Calculated properties

- Al6CuIr2Ni (Amm2, No. 38), 2.5 GPa: DFT-r2SCAN a-axis lattice constant 4.385 Å, length of lattice vector b 4.386 Å, unit-cell parameter c 13.87 Å, crystallographic density D_x 8.328 g/cc, mean distance to the closest neighbouring atom 2.535 Å, minimum first-shell coordination distance d_min of Ni 2.492 Å
- CoMn2Sn3 (Cmmm, No. 65): DFT-PBEsol a-axis lattice constant 5.285 Å, length of lattice vector b 9.047 Å, unit-cell parameter c 4.384 Å, crystallographic density D_x 8.316 g/cc, mean distance to the closest neighbouring atom 2.635 Å
- BNTi2 (Cmcm, No. 63), -1.5% strain applied along the [010] axis: DFT-r2SCAN average DOS within approximately ±0.2 eV of the Fermi level 0.355 states/eV per atom, E_strained − E_unstrained 2.636 meV/atom, uniaxial stress (tension positive) -5.587 GPa
- CrP4V3 (Pm, No. 6), (001) biaxial strain, ε = -1%: DFT-PBEsol E_strained − E_unstrained 2.599 meV/atom, direction-averaged in-plane stress σ_ip (positive for tension) -3.224 GPa
- iodide of Millon's base (Hg2IN): PET-MAD-S 1.6 (machine-learned potential) Voigt–Reuss–Hill shear modulus 11.88 GPa, polycrystalline Young's modulus (Hill) 33.19 GPa, elastic stiffness constant C11 73.14 GPa, elastic stiffness constant C12 48.22 GPa, elastic stiffness constant C13 37.89 GPa, elastic stiffness constant C33 90.76 GPa
- Zr6CuP2 (P-62m): DFT-r2SCAN bulk elastic modulus 132 GPa
- Bi6S2Te7 (C2/m, No. 12), (100) biaxial strain, ε = -4.5%: GFN1-xTB (tight binding) V/N 28.5 Å³/atom
- BaBi2HfO6 (R3, No. 146), +1.5% [0001]/[1-100] shear strain: DFT-r2SCAN (remark: doubtful) directionally averaged hole effective mass (harmonic mean) 2.071 m_e
- Ca2MoO4 (I4/mmm, No. 139): PET-MAD-S 1.6 (machine-learned potential) Voigt–Reuss–Hill shear modulus 60.53 GPa, polycrystalline Young's modulus (Hill) 160.4 GPa, elastic stiffness constant C11 302.1 GPa, elastic stiffness constant C12 69.13 GPa, elastic stiffness constant C13 103.0 GPa, elastic stiffness constant C33 226.5 GPa
- Ge2NSc4 (I4/mmm, No. 139): WC calculated energy band gap 0.00 eV
- AsW (Pnma, No. 62), (001) biaxial strain, ε = +3%: DFT-HSE06 V/N 16.6 Å³/atom
- As2Bi6Ge3Sb (C2/m, No. 12): DFT-r2SCAN crystallographic density D_x 8.796 g/cc, mean distance to the closest neighbouring atom 2.972 Å, a-axis lattice constant 7.473 Å, length of lattice vector b 12.74 Å, unit-cell parameter c 7.319 Å, interaxial angle β in the conventional cell 109.2 °
- Al4CoNiRu2 (P4/mmm, No. 123): OFR2 V/N 12.4 Å³/atom
- Cd2InNaS4 (Cm, No. 8): MACE-MPA-0 (machine-learned potential) (remark: without LO-TO splitting) highest Γ-point phonon frequency 319 1/cm
- Mo3Nb4W2 (P-3m1, No. 164): DFT-r2SCAN (remark: doubtful) average DOS within approximately ±0.2 eV of the Fermi level 0.547 states/eV per atom
- O3Sc2Y (P-3m1, No. 164): MACE-MPA-0 (machine-learned potential) bulk elastic modulus 177 GPa
- Cd4Sb2Te (I4/mmm, No. 139): PET-OMAD-S (machine-learned potential) enthalpy of formation 0.29 eV/atom
- Te6TiVZr (Cm, No. 8), (001) biaxial strain, ε = -0.8%: DFT-r2SCAN magnetic moment 0.20 Bohr magnetons per atom
- ThSi2-type BaGe2 (I41/amd): SCAN (remark: doubtful: it includes the strain energy of another functional's geometry) enthalpy of formation -0.59 eV/atom
- CaLa2O6Rh (R-3, No. 148), (0001) biaxial strain, ε = -2.25%: DFT-r2SCAN a-axis lattice constant 5.762 Å, unit-cell parameter c 13.87 Å, crystallographic density D_x 6.455 g/cc, mean distance to the closest neighbouring atom 2.077 Å, minimum first-shell coordination distance d_min of Rh 1.979 Å, longest Rh bond length in the first coordination shell 1.979 Å
- AsBiY2 (P4/mmm, No. 123): DFT-HSE06 (remark: doubtful: it includes the strain energy of another functional's geometry) enthalpy of formation -1.39 eV/atom
- VCrO2 (R-3m), spins parallel: WC magnetic moment 0.74 Bohr magnetons per atom
- MoTe2, ultrathin sheet: mBEEF work function 4.82 eV
- C14H12O8S4 (P-1), at 1.5 GPa: r2SCAN+D4 V/N 10.1 Å³/atom; vs experiment: C14H12O8S4 (P-1) at ambient pressure: volume 11.43 Å³/atom (100 K, diffraction)
- C10H8Br2Cl2N2Pd (P-1, No. 2), 0.5 GPa: vdW-DF-C09 calculated energy band gap 2.39 eV
- paraelectric thiourea (CH4N2S): r2SCAN+D4 V/N 10.6 Å³/atom; vs experiment: volume 11.27 Å³/atom (diffraction)
- Nb2Ni (Cmmm, No. 65), Cmmm ordering: r2SCAN+rVV10 V/N 15.3 Å³/atom
- rhombohedral perovskite GaLaO3, 3 GPa: HSE06+BSE index of refraction n at a wavelength of 589 nm accounting for electron-hole attraction 2.171
- Ag2CdGeSe3Te (Cm): SOGGA enthalpy of formation -0.18 eV/atom
- orthorhombic perovskite BaO3Ti, +3.6% [001]/[010] shear strain: DFT-PBEsol conduction-band effective mass 0.60 m_e; vs experiment: unstrained BaO3Ti (phase not stated): electron mass 10 m_e (smallest effective mass, slightly oxygen-deficient)
- La2Mg5Si3 (P4mm, No. 99): PET-MAD-S 1.6 (machine-learned potential) elastic stiffness constant C44 39.73 GPa, Poisson's ratio from the Hill-averaged bulk and shear moduli 0.235, aggregate compressional wave velocity V_P 5.596 km/s, transverse wave speed c_T in a polycrystalline solid 3.294 km/s, θ_D from elastic constants 384.0 K
- Ba3Nb2O9Sr (P-3m1, No. 164), +4.5% [0001]/[11-20] shear strain: DFT-PBEsol (remark: doubtful) conduction-band effective mass 0.77 m_e